Simulation summary

With GGA-PBEsol, we obtain for CNTi₂ (space group R-3m) a lattice constant a of 3.001 Å and a lattice constant c of 14.76 Å.
Calculations on bcc Au with GGA-PBEsol yield a lattice constant a of 3.240 Å, a density of 19.23 g/cm³, a mean distance to the nearest neighbour of 2.806 Å and a shortest distance between two atoms of 2.806 Å. Measurements on Au (ccp, Fm-3m) find a density of 19.32 g/cm³ (293 K).
Calculations on CdSnTe₃ (space group R3m) with GGA-PBE yield a lattice constant a of 4.394 Å, a lattice constant c of 27.70 Å, a density of 6.605 g/cm³, a mean distance to the nearest neighbour of 3.007 Å and a shortest distance between two atoms of 2.920 Å.
With GGA-PBE, we obtain for the Fe_Co defect in CsCl-type CoSi (space group Pm-3m) (1 in every 16 substituted) a lattice constant a of 2.785 Å, a mean distance from the doped site to its 8 nearest neighbours of 2.403 Å and a change in volume per atom of 0.055 %.
Calculations on CaIrO3 (space group Cmcm) with GGA-PBEsol yield a lattice constant a of 3.173 Å, a lattice constant b of 9.676 Å and a lattice constant c of 7.247 Å. Experiment gives it a = 3.136, b = 9.883, c = 7.299 Å (293 K, diffraction, on the paper's own axes).
With PBE+D3(BJ), we obtain for ClPSi (space group P1) a lattice constant a of 5.406 Å, a lattice constant b of 5.412 Å and a lattice constant c of 6.174 Å.
With GGA-PBE, we obtain for the Cl_O defect in argutite (GeO₂) (1 in every 16 substituted) a lattice constant a of 4.638 Å, a lattice constant c of 2.972 Å, a mean distance from the doped site to its 3 nearest neighbours of 2.317 Å and a change in volume per atom of 9.025 %.
With GGA-PBE, we obtain for Br substituting for Te in rock-salt CaTe (space group Fm-3m) (1 in 16) a lattice constant a of 6.371 Å, a mean distance from the doped site to its 6 nearest neighbours of 3.250 Å and a change in volume per atom of -1.029 %.
Calculations on L11 CuNi with GGA-PBEsol yield a lattice constant a of 2.470 Å and a lattice constant c of 12.21 Å.
Calculations on B₄N₃P (space group Cm) with GGA-PBEsol yield a lattice constant a of 5.980 Å, a lattice constant b of 2.565 Å and a lattice constant c of 9.259 Å.
Calculations on MnSb₂Si (space group P3m1) with DFT-LDA yield a lattice constant a of 3.952 Å, a lattice constant c of 7.493 Å, a density of 5.350 g/cm³, a mean distance to the nearest neighbour of 2.558 Å and a shortest distance between two atoms of 2.543 Å.
Calculations on AsI₆Sb (space group R3) with PBE+D3(BJ) yield a lattice constant a of 7.249 Å, a lattice constant c of 20.16 Å, a density of 5.204 g/cm³, a mean distance to the nearest neighbour of 2.889 Å and a mean spacing of the layers of 6.718 Å.